Calculated properties

orthorhombic SrLi₄P₂ [#65] by r2SCAN+D3(BJ) => formation energy -0.7 eV/atom
monoclinic GaSiGe₂C₃N [#6] by HSE06 => calculated smallest direct gap 3.973 eV, hole mass (harmonic mean over directions) 0.535 m_e
monoclinic SbAlI₆ [#12] by HSE06+D3 => volume 46 Å³/atom; vs measured: volume = 43.04 Å³/atom (diffraction)
In8P7As [Fmm2] by PBEsol => calculated smallest direct gap 0.436 eV
TaNbInB [P-3m1], on the lattice of TaNbInC by r²SCAN => elastic constant C33 323.8 GPa, elastic constant C44 129.5 GPa, Poisson's ratio (Hill average) 0.257, longitudinal speed of sound in a polycrystal 5.718 km/s, transverse speed of sound in a polycrystal 3.272 km/s, elastic Debye temperature 432.5 K
trigonal InBN₂ [#156], using the GaBN₂ cell parameters by HSE06 => calculated band gap 2.9 eV
HfTiTa2Si8 [P2] by r²SCAN => formation energy -0.5 eV/atom
BaSrSn2H12 [R-3m] by PBEsol => formation energy -0.1 eV/atom
Li2CdGeSe3Te [Cm] by r²SCAN => mean distance from the Li site to its 4 nearest neighbours 2.574 Å
AuSnP [C2] by SevenNet-0 (machine-learned potential) (remark: doubtful: it relaxed to a cell whose proportions differ from the given one's by over 8%) => lowest optical phonon at the zone centre (negative if imaginary) 33.76 cm⁻¹
CoPtIr2Ge2Si6 [Pm], -2% biaxial strain in the (001) plane by r2SCAN+SOC => density of states within about 0.4 eV of the Fermi level 0.270 states/eV per atom, energy relative to the unstrained cell 5.511 meV/atom, mean in-plane stress, positive in tension -2.974 GPa
triclinic C₁₀H₆Br₂N₄ [#2] by BEEF-vdW => volume 14 Å³/atom
trigonal HfCo₂NiSi₅ [#156] by MACE-MPA-0 (machine-learned potential) => shear modulus (Hill average) 58.45 GPa, Young's modulus (Hill average) 157.2 GPa, elastic constant C11 245.9 GPa, elastic constant C12 114.5 GPa, elastic constant C13 132.7 GPa, elastic constant C33 275.3 GPa
trigonal Cd₂Zn₄S₃Se₃ [#156] by PET-MAD-S 1.6+D3(BJ) (machine-learned potential) => lowest optical phonon at the zone centre (negative if imaginary) 25.03 cm⁻¹
tetragonal Ba₆Bi₃Se₂ [#139] by BEEF-vdW => formation energy -1.2 eV/atom
hexagonal Fe₂Cu₃Ge [#194] by WC => formation energy 0.2 eV/atom
orthorhombic ordered TaAs₀.₅P₀.₅ [#44], Imm2 site ordering, fraction of unlike pairs = 50% by PBEsol => density of states within about 0.4 eV of the Fermi level 0.210 states/eV per atom, energy relative to the Imm2 order with 17% unlike pairs -2.919 meV/atom
Ba2CoPtN [P4/mmm] by PBEsol (remark: not the ground state; doubtful) => volume 22 Å³/atom
tetragonal ordered In₀.₇₅Ga₀.₂₅P [#121] by HSE06 => calculated smallest direct gap 1.636 eV; vs measured: In0.75Ga0.25P (P63mc): band gap = 1.6 eV (nanostructure, 10 K, photoluminescence assigned to band-to-band emission)
NiPt [P2/m], +1% uniaxial strain along [001] by vdW-DF2 => net magnetic moment 0.4 μB/atom; vs measured: unstrained NiPt (disordered, Fm-3m): saturation moment per atom = 0.25 μB (disordered, vibrating sample magnetometer)
triclinic C₇H₅NS₅ [#2], -0.5% uniaxial deformation along [100] by rVV10 (remark: doubtful) => hole mass (harmonic mean over directions) 1.641 m_e
orthorhombic WAu₃ [#59] by PET-OMat-S (machine-learned potential) => shear modulus (Hill average) 44.71 GPa, Young's modulus (Hill average) 123.5 GPa, Poisson's ratio (Hill average) 0.381, longitudinal speed of sound in a polycrystal 3.536 km/s, transverse speed of sound in a polycrystal 1.551 km/s, elastic Debye temperature 201.6 K
monoclinic gold monosulfide [#14] by rev-vdW-DF2 => calculated band gap 0.2 eV
monoclinic C₂H₄N₂Te₂ [#14] by DD-RSH-CAM+SOC => calculated smallest direct gap 2.480 eV
rhombohedral HfNb₂Si₂C₅ [#160] by PET-OMAD-S (machine-learned potential) => formation energy 0.1 eV/atom
cubic EuPd₃B [#221] by HISS => calculated band gap 0.0 eV
orthorhombic ZrAgSb [#62] by PBEsol => calculated band gap 0.0 eV
tetragonal neptunium diarsenide [#129] by r²SCAN => net magnetic moment 1.0 μB/atom
cubic manganese aluminum [#221], +1.5% uniaxial deformation along [111] by LDA => net magnetic moment 0.9 μB/atom
monoclinic NbSn₂S₆ [#12], +1.5% uniaxial deformation along [001] by r2SCAN+D3(BJ) => volume 22 Å³/atom
hexagonal Zr₆WSb₂ [#189] by optB86b-vdW => density of states within about 0.2 eV of the Fermi level 0.786 states/eV per atom
Te2Se [R3m], at 0.5 GPa by M06-SX => calculated smallest direct gap 1.174 eV